DFT results

formula, symmetry, functional, result, observed
CePtAl, Pnma, r²SCAN, atomic volume 20.9 Å³ per atom, volume = 20.89 Å³/atom (diffraction)
KMnO2, P2_1/m, HSE06, atomic volume 14.2 Å³ per atom, -
CuMnO3, Cm, r²SCAN, heat of formation -1.43 eV/atom, -
V6SeS11, Pmn2_1, r2SCAN+rVV10, shear modulus 30 GPa; E-modulus 73 GPa, -
ThOs2Sn, Fm-3m, r²SCAN, ρ 15.30 g/cc; ΔE vs. competing phases 509 meV/atom; cohesive energy Ec 6.24 eV/atom, -
Mg2CrRuO6, R3, r2SCAN+U, atomic volume 10.2 Å³ per atom, -
Li2Mn3F12, P-1, r2SCAN+U, total magnetic moment per atom 0.65 Bohr magnetons per atom, -
KAlSi, P6_3/mmc, LAK, heat of formation -0.09 eV/atom, -